DFT results

Q: What does rVV10 give for hafnium disulfide (HfS₂) [#12]?
A: The average volume per atom is 23.0 A^3/atom.

Task: estimate the PET-OMAD-S (machine-learned potential) result for In₄N₃P [#8].
Answer: average volume per atom 17.7 A^3/atom

Task: estimate the r2SCAN meta-GGA result for CaMg₂Bi₂ [#164] (-0.75% isotropic strain within the (0001) plane).
Answer: average volume per atom 29.7 A^3/atom
When unstrained CaMg2Bi2 (P-3m1) is measured, the volume is 29.76 Å³/atom (diffraction).

Task: estimate the DFT (PBEsol) result for Mg₄Cd₂Te₅Se [#1].
Answer: average volume per atom 32.4 A^3/atom